Computed values

Compound; Space group; Theory; Volume after relaxation with a machine learning potential [Å3/atom]; MLIP formation energy (MLIP-relaxed structures) [eV/atom]; Machine-learned force field energy above the hull of competing phases at MLFF-optimised geometries [meV/atom]; experiment
Cu2TaAl; Cm; the learned potential PET-MAD, at its own relaxed structure and not DFT's; 13.68; -0.209; 49; -
BaPdAl2O5; No. 19; the learned potential PET-MAD, at its own relaxed structure and not DFT's; 15.87; -2.582; 143; -
Zn3Au2F12; No. 2; the learned potential PET-MAD, at its own relaxed structure and not DFT's; 13.87; -1.879; 64; -
silver(III) oxide; No. 11; the learned potential PET-MAD, at its own relaxed structure and not DFT's; 12.57; 0.027; 154; Ag2O3 (Fdd2): volume 12.36 Å³/atom (diffraction), formation enthalpy 33.9 kJ/mol (298 K)
U2CoIr3; No. 194; the learned potential PET-OMATPES, at its own relaxed structure and not DFT's; 17.11; -0.581; 12; -
TiCo5Bi; P3; the learned potential PET-OMATPES, at its own relaxed structure and not DFT's; 14.22; -0.016; 105; -
Ga14B11; No. 1; the learned potential PET-MAD, at its own relaxed structure and not DFT's; 13.91; 0.203; 203; -
CaGaSb2; No. 1; the learned potential PET-MAD, at its own relaxed structure and not DFT's; 30.09; -0.516; 158; -
Nb2InSn2; No. 51; the learned potential PET-MAD, at its own relaxed structure and not DFT's; 21.78; 0.050; 205; -
Au2InSn2; No. 194; the learned potential PET-MAD, at its own relaxed structure and not DFT's; 23.97; -0.129; 43; -
LaMgNiN2; No. 129; the learned potential PET-OMATPES, at its own relaxed structure and not DFT's; 15.99; -0.875; 59; -
BaMg3O4; No. 6; the learned potential PET-MAD, at its own relaxed structure and not DFT's; 16.11; -2.737; 200; -